First-principles data

Y2CSe (space group R-3m) by Boltzmann equation in r2SCAN -> share of the lattice thermal conductivity that is tunnelling between modes at 300 K by the Boltzmann equation in r2SCAN 1.33 %, mean width of the phonons, as a share of their frequency, at 300 K by the Boltzmann equation in r2SCAN 1.62 %
BaZn₂(AsO₄)₂ (space group #14) by Boltzmann equation in r2SCAN -> share of the lattice thermal conductivity that is tunnelling between modes at 300 K by the Boltzmann equation in r2SCAN 29.85 %, ratio of the best direction's lattice thermal conductivity to the worst's at 300 K by the Boltzmann equation in r2SCAN 1.27, mean width of the phonons, as a share of their frequency, at 300 K by the Boltzmann equation in r2SCAN 4.33 %
SrSn₂O₃ (space group #62) by Boltzmann equation in r2SCAN -> share of the lattice thermal conductivity that is tunnelling between modes at 300 K by the Boltzmann equation in r2SCAN 7.80 %, ratio of the best direction's lattice thermal conductivity to the worst's at 300 K by the Boltzmann equation in r2SCAN 2.83, lattice thermal conductivity in its worst direction at 300 K by the Boltzmann equation in r2SCAN 2.05 W/(m K), mean width of the phonons, as a share of their frequency, at 300 K by the Boltzmann equation in r2SCAN 3.53 %, mean lattice thermal conductivity at 300 K by the Boltzmann equation in r2SCAN 3.40 W/(m K)
La₃AlO₆ (space group #36) by Boltzmann equation in r2SCAN -> share of the lattice thermal conductivity that is tunnelling between modes at 300 K by the Boltzmann equation in r2SCAN 12.46 %, ratio of the best direction's lattice thermal conductivity to the worst's at 300 K by the Boltzmann equation in r2SCAN 1.79, lattice thermal conductivity in r2SCAN at 300 K in the worst direction 2.29 W/(m K), mean width of the phonons, as a share of their frequency, at 300 K by the Boltzmann equation in r2SCAN 2.52 %, mean lattice thermal conductivity at 300 K by the Boltzmann equation in r2SCAN 3.10 W/(m K)
AgMg₂InTe₄ (space group #121) by Boltzmann equation in r2SCAN -> share of the lattice thermal conductivity that is tunnelling between modes at 300 K by the Boltzmann equation in r2SCAN 2.48 %, ratio of the best direction's lattice thermal conductivity to the worst's at 300 K by the Boltzmann equation in r2SCAN 1.07, lattice thermal conductivity in its worst direction at 300 K by the Boltzmann equation in r2SCAN 2.68 W/(m K), mean width of the phonons, as a share of their frequency, at 300 K by the Boltzmann equation in r2SCAN 1.56 %, mean lattice thermal conductivity in r2SCAN at 300 K 2.8 W/(m K)
HfSi₂O₆ (space group #15) by Boltzmann equation in r2SCAN -> share of the lattice thermal conductivity that is tunnelling between modes at 300 K by the Boltzmann equation in r2SCAN 2.81 %, ratio of the best direction's lattice thermal conductivity to the worst's at 300 K by the Boltzmann equation in r2SCAN 1.60, lattice thermal conductivity in its worst direction at 300 K by the Boltzmann equation in r2SCAN 8.45 W/(m K), mean width of the phonons, as a share of their frequency, at 300 K by the Boltzmann equation in r2SCAN 1.11 %, mean lattice thermal conductivity in r2SCAN at 300 K 10.44 W/(m K)
In₂Se₂S (space group #109) by Boltzmann equation in r2SCAN -> share of the lattice thermal conductivity that is tunnelling between modes at 300 K by the Boltzmann equation in r2SCAN 8.92 %, ratio of the lattice thermal conductivity in r2SCAN at 300 K in the best direction to that in the worst 1.22, lattice thermal conductivity in r2SCAN at 300 K in the worst direction 1.08 W/(m K), mean width of the phonons, as a share of their frequency, in r2SCAN at 300 K 5.4 %, mean lattice thermal conductivity at 300 K by the Boltzmann equation in r2SCAN 1.24 W/(m K)
Mg₂GaPN₄ (space group #31) by Boltzmann equation in r2SCAN -> share of the lattice thermal conductivity that is tunnelling between modes at 300 K by the Boltzmann equation in r2SCAN 0.49 %, ratio of the best direction's lattice thermal conductivity to the worst's at 300 K by the Boltzmann equation in r2SCAN 1.52, lattice thermal conductivity in r2SCAN at 300 K in the worst direction 33.1 W/(m K), mean width of the phonons, as a share of their frequency, at 300 K by the Boltzmann equation in r2SCAN 0.56 %, mean lattice thermal conductivity at 300 K by the Boltzmann equation in r2SCAN 43.46 W/(m K)
wulfenite (PbMoO4) (space group I41/a) by Boltzmann equation in r2SCAN -> share of the lattice thermal conductivity that is tunnelling between modes at 300 K by the Boltzmann equation in r2SCAN 24.49 %, ratio of the best direction's lattice thermal conductivity to the worst's at 300 K by the Boltzmann equation in r2SCAN 1.13, lattice thermal conductivity in its worst direction at 300 K by the Boltzmann equation in r2SCAN 1.24 W/(m K), mean width of the phonons, as a share of their frequency, at 300 K by the Boltzmann equation in r2SCAN 4.65 %, mean lattice thermal conductivity at 300 K by the Boltzmann equation in r2SCAN 1.35 W/(m K), mean lattice thermal conductivity in r2SCAN at 300 K in grains of 20 nm 1.04 W/(m K) [experiment: thermal conductivity 1.5 W/(m K) (295 K, quoted from Pinnow et al.)]
Sc₄Ga₂O (space group #139) by Boltzmann equation in r2SCAN -> share of the lattice thermal conductivity that is tunnelling between modes at 300 K by the Boltzmann equation in r2SCAN 2.28 %, mean width of the phonons, as a share of their frequency, at 300 K by the Boltzmann equation in r2SCAN 1.28 %
monoclinic Sr₂CaWO₆ by Boltzmann equation in r2SCAN -> share of the lattice thermal conductivity that is tunnelling between modes at 300 K by the Boltzmann equation in r2SCAN 15.03 %, ratio of the best direction's lattice thermal conductivity to the worst's at 300 K by the Boltzmann equation in r2SCAN 1.19, lattice thermal conductivity in r2SCAN at 300 K in the worst direction 2.48 W/(m K), mean width of the phonons, as a share of their frequency, at 300 K by the Boltzmann equation in r2SCAN 3.35 %, mean lattice thermal conductivity at 300 K by the Boltzmann equation in r2SCAN 2.69 W/(m K)
CsAs₃O₈ (space group #147) by Boltzmann equation in r2SCAN -> share of the lattice thermal conductivity that is tunnelling between modes at 300 K by the Boltzmann equation in r2SCAN 8.08 %, ratio of the best direction's lattice thermal conductivity to the worst's at 300 K by the Boltzmann equation in r2SCAN 3.01, lattice thermal conductivity in its worst direction at 300 K by the Boltzmann equation in r2SCAN 1.05 W/(m K), mean width of the phonons, as a share of their frequency, at 300 K by the Boltzmann equation in r2SCAN 2.21 %, mean lattice thermal conductivity at 300 K by the Boltzmann equation in r2SCAN 2.45 W/(m K), mean lattice thermal conductivity in r2SCAN at 300 K in grains of 20 nm 1.56 W/(m K)
GeSi₂S₆ (space group #15) by Boltzmann equation in r2SCAN -> share of the lattice thermal conductivity that is tunnelling between modes at 300 K by the Boltzmann equation in r2SCAN 7.03 %, ratio of the best direction's lattice thermal conductivity to the worst's at 300 K by the Boltzmann equation in r2SCAN 1.25, lattice thermal conductivity in r2SCAN at 300 K in the worst direction 2.74 W/(m K), mean width of the phonons, as a share of their frequency, at 300 K by the Boltzmann equation in r2SCAN 1.45 %, mean lattice thermal conductivity at 300 K by the Boltzmann equation in r2SCAN 3.03 W/(m K)
TiSn₂O₆ (space group #136) by Boltzmann equation in r2SCAN -> share of the lattice thermal conductivity that is tunnelling between modes at 300 K by the Boltzmann equation in r2SCAN 2.84 %, ratio of the best direction's lattice thermal conductivity to the worst's at 300 K by the Boltzmann equation in r2SCAN 1.19, lattice thermal conductivity in its worst direction at 300 K by the Boltzmann equation in r2SCAN 17.65 W/(m K), mean width of the phonons, as a share of their frequency, at 300 K by the Boltzmann equation in r2SCAN 1.43 %, mean lattice thermal conductivity in r2SCAN at 300 K 18.8 W/(m K)
BaTi₂O₅ (space group #5) by Boltzmann equation in r2SCAN -> share of the lattice thermal conductivity that is tunnelling between modes at 300 K by the Boltzmann equation in r2SCAN 25.79 %, ratio of the best direction's lattice thermal conductivity to the worst's at 300 K by the Boltzmann equation in r2SCAN 1.33, lattice thermal conductivity in its worst direction at 300 K by the Boltzmann equation in r2SCAN 2.32 W/(m K), mean width of the phonons, as a share of their frequency, at 300 K by the Boltzmann equation in r2SCAN 3.65 %, mean lattice thermal conductivity in r2SCAN at 300 K 2.73 W/(m K) [experiment: thermal conductivity 0.0302 W/(cm K) (328.3 K)]
BaSb₂O₆ (space group #162) by Boltzmann equation in r2SCAN -> share of the lattice thermal conductivity that is tunnelling between modes at 300 K by the Boltzmann equation in r2SCAN 2.28 %, ratio of the best direction's lattice thermal conductivity to the worst's at 300 K by the Boltzmann equation in r2SCAN 2.70, lattice thermal conductivity in its worst direction at 300 K by the Boltzmann equation in r2SCAN 3.93 W/(m K), mean width of the phonons, as a share of their frequency, at 300 K by the Boltzmann equation in r2SCAN 0.92 %, mean lattice thermal conductivity in r2SCAN at 300 K 8.38 W/(m K)
HfMoN₂ (space group #62) by Boltzmann equation in r2SCAN -> share of the lattice thermal conductivity that is tunnelling between modes at 300 K by the Boltzmann equation in r2SCAN 1.05 %, mean width of the phonons, as a share of their frequency, in r2SCAN at 300 K 1.0 %
Cs₂Ti₄O₉ (space group #12) by Boltzmann equation in r2SCAN -> share of the lattice thermal conductivity that is tunnelling between modes at 300 K by the Boltzmann equation in r2SCAN 20.29 %, ratio of the best direction's lattice thermal conductivity to the worst's at 300 K by the Boltzmann equation in r2SCAN 4.39, lattice thermal conductivity in its worst direction at 300 K by the Boltzmann equation in r2SCAN 0.94 W/(m K), mean width of the phonons, as a share of their frequency, at 300 K by the Boltzmann equation in r2SCAN 2.57 %, mean lattice thermal conductivity in r2SCAN at 300 K 2.44 W/(m K)
chalcopyrite AgGaSe₂ by Boltzmann equation in r2SCAN -> share of the lattice thermal conductivity that is tunnelling between modes at 300 K by the Boltzmann equation in r2SCAN 15.07 %, ratio of the best direction's lattice thermal conductivity to the worst's at 300 K by the Boltzmann equation in r2SCAN 1.14, lattice thermal conductivity in its worst direction at 300 K by the Boltzmann equation in r2SCAN 0.75 W/(m K), mean width of the phonons, as a share of their frequency, at 300 K by the Boltzmann equation in r2SCAN 5.08 %, mean lattice thermal conductivity at 300 K by the Boltzmann equation in r2SCAN 0.82 W/(m K) [experiment: thermal conductivity 0.011 W/(cm K) (chalcopyrite, single crystal)]
MgSb2Te4 (space group R-3m) by Boltzmann equation in r2SCAN+rVV10 -> share of the lattice thermal conductivity that is tunnelling between modes at 300 K by the Boltzmann equation in r2SCAN 10.34 %, ratio of the best direction's lattice thermal conductivity to the worst's at 300 K by the Boltzmann equation in r2SCAN 3.00, lattice thermal conductivity in its worst direction at 300 K by the Boltzmann equation in r2SCAN 0.64 W/(m K), mean width of the phonons, as a share of their frequency, at 300 K by the Boltzmann equation in r2SCAN 3.80 %, mean lattice thermal conductivity at 300 K by the Boltzmann equation in r2SCAN 1.49 W/(m K)
Sr3InP3 (space group Pnma) by Boltzmann equation in r2SCAN+rVV10 -> share of the lattice thermal conductivity that is tunnelling between modes at 300 K by the Boltzmann equation in r2SCAN 8.87 %, ratio of the best direction's lattice thermal conductivity to the worst's at 300 K by the Boltzmann equation in r2SCAN 2.35, lattice thermal conductivity in its worst direction at 300 K by the Boltzmann equation in r2SCAN 1.41 W/(m K), mean width of the phonons, as a share of their frequency, at 300 K by the Boltzmann equation in r2SCAN 1.79 %, mean lattice thermal conductivity at 300 K by the Boltzmann equation in r2SCAN 2.13 W/(m K)
Y4SnN3 (space group P63/mmc) by Boltzmann equation in r2SCAN -> share of the lattice thermal conductivity that is tunnelling between modes at 300 K by the Boltzmann equation in r2SCAN 2.54 %, mean width of the phonons, as a share of their frequency, in r2SCAN at 300 K 1.2 %
Zn₃InAlO₆ (space group #160) by Boltzmann equation in r2SCAN -> share of the lattice thermal conductivity that is tunnelling between modes at 300 K by the Boltzmann equation in r2SCAN 0.89 %, ratio of the lattice thermal conductivity in r2SCAN at 300 K in the best direction to that in the worst 2.04, lattice thermal conductivity in r2SCAN at 300 K in the worst direction 15.01 W/(m K), mean width of the phonons, as a share of their frequency, in r2SCAN at 300 K 1.0 %, mean lattice thermal conductivity at 300 K by the Boltzmann equation in r2SCAN 25.37 W/(m K)
La₄O₄SeS₂ (space group #38) by Boltzmann equation in r2SCAN -> share of the lattice thermal conductivity that is tunnelling between modes at 300 K by the Boltzmann equation in r2SCAN 3.02 %, ratio of the best direction's lattice thermal conductivity to the worst's at 300 K by the Boltzmann equation in r2SCAN 2.07, lattice thermal conductivity in r2SCAN at 300 K in the worst direction 3.87 W/(m K), mean width of the phonons, as a share of their frequency, at 300 K by the Boltzmann equation in r2SCAN 1.67 %, mean lattice thermal conductivity at 300 K by the Boltzmann equation in r2SCAN 6.28 W/(m K)
arsenopyrite-type FeAsTe by Boltzmann equation in r2SCAN -> share of the lattice thermal conductivity that is tunnelling between modes at 300 K by the Boltzmann equation in r2SCAN 1.00 %, ratio of the best direction's lattice thermal conductivity to the worst's at 300 K by the Boltzmann equation in r2SCAN 1.29, lattice thermal conductivity in its worst direction at 300 K by the Boltzmann equation in r2SCAN 15.14 W/(m K), mean width of the phonons, as a share of their frequency, at 300 K by the Boltzmann equation in r2SCAN 0.30 %, mean lattice thermal conductivity in r2SCAN at 300 K 17.64 W/(m K)
ZnIn₂SnP₄ (space group #121) by Boltzmann equation in r2SCAN+rVV10 -> share of the lattice thermal conductivity that is tunnelling between modes at 300 K by the Boltzmann equation in r2SCAN 0.18 %, ratio of the best direction's lattice thermal conductivity to the worst's at 300 K by the Boltzmann equation in r2SCAN 1.01, lattice thermal conductivity in its worst direction at 300 K by the Boltzmann equation in r2SCAN 39.51 W/(m K), mean width of the phonons, as a share of their frequency, at 300 K by the Boltzmann equation in r2SCAN 0.32 %, mean lattice thermal conductivity at 300 K by the Boltzmann equation in r2SCAN 39.59 W/(m K)
Ga₂SiSe (space group #122) by Boltzmann equation in r2SCAN -> share of the lattice thermal conductivity that is tunnelling between modes at 300 K by the Boltzmann equation in r2SCAN 1.19 %, ratio of the best direction's lattice thermal conductivity to the worst's at 300 K by the Boltzmann equation in r2SCAN 1.10, lattice thermal conductivity in its worst direction at 300 K by the Boltzmann equation in r2SCAN 10.69 W/(m K), mean width of the phonons, as a share of their frequency, at 300 K by the Boltzmann equation in r2SCAN 0.83 %, mean lattice thermal conductivity at 300 K by the Boltzmann equation in r2SCAN 11.42 W/(m K), mean lattice thermal conductivity in r2SCAN at 300 K in grains of 20 nm 2.92 W/(m K)
rhombohedral Lu₆UO₁₂ by Boltzmann equation in r2SCAN -> share of the lattice thermal conductivity that is tunnelling between modes at 300 K by the Boltzmann equation in r2SCAN 8.65 %, ratio of the best direction's lattice thermal conductivity to the worst's at 300 K by the Boltzmann equation in r2SCAN 1.37, lattice thermal conductivity in its worst direction at 300 K by the Boltzmann equation in r2SCAN 4.58 W/(m K), mean width of the phonons, as a share of their frequency, at 300 K by the Boltzmann equation in r2SCAN 2.09 %
chalcopyrite ZnSnP₂ by Boltzmann equation in r2SCAN+rVV10 -> share of the lattice thermal conductivity that is tunnelling between modes at 300 K by the Boltzmann equation in r2SCAN 0.43 %, ratio of the best direction's lattice thermal conductivity to the worst's at 300 K by the Boltzmann equation in r2SCAN 1.03, lattice thermal conductivity in its worst direction at 300 K by the Boltzmann equation in r2SCAN 39.94 W/(m K), mean width of the phonons, as a share of their frequency, at 300 K by the Boltzmann equation in r2SCAN 0.34 %, mean lattice thermal conductivity in r2SCAN with dispersion forces at 300 K 40.3 W/(m K) [experiment: thermal conductivity 4.2 W/(m K) (polycrystal, 300 K, flash thermal diffusivity)]
ScSbS₃ (space group #11) by Boltzmann equation in r2SCAN+D4 -> share of the lattice thermal conductivity that is tunnelling between modes at 300 K by the Boltzmann equation in r2SCAN 3.70 %, mean lattice thermal conductivity at 300 K by the Boltzmann equation in r2SCAN 5.19 W/(m K), mean width of the phonons, as a share of their frequency, in r2SCAN with dispersion forces at 300 K 1.7 %, lattice thermal conductivity in its worst direction at 300 K by the Boltzmann equation in r2SCAN 1.18 W/(m K), ratio of the lattice thermal conductivity in r2SCAN with dispersion forces at 300 K in the best direction to that in the worst 7.4
BeHgSi₂As₄ (space group #82) by Boltzmann equation in r2SCAN -> share of the lattice thermal conductivity that is tunnelling between modes at 300 K by the Boltzmann equation in r2SCAN 0.70 %, ratio of the best direction's lattice thermal conductivity to the worst's at 300 K by the Boltzmann equation in r2SCAN 1.28, lattice thermal conductivity in its worst direction at 300 K by the Boltzmann equation in r2SCAN 7.67 W/(m K), mean width of the phonons, as a share of their frequency, at 300 K by the Boltzmann equation in r2SCAN 0.77 %, mean lattice thermal conductivity in r2SCAN at 300 K 9.07 W/(m K)
AgCd₃InS₅ (space group #1) by Boltzmann equation in r2SCAN -> share of the lattice thermal conductivity that is tunnelling between modes at 300 K by the Boltzmann equation in r2SCAN 6.25 %, ratio of the best direction's lattice thermal conductivity to the worst's at 300 K by the Boltzmann equation in r2SCAN 1.18, lattice thermal conductivity in its worst direction at 300 K by the Boltzmann equation in r2SCAN 2.20 W/(m K), mean width of the phonons, as a share of their frequency, at 300 K by the Boltzmann equation in r2SCAN 1.77 %, mean lattice thermal conductivity in r2SCAN at 300 K 2.33 W/(m K)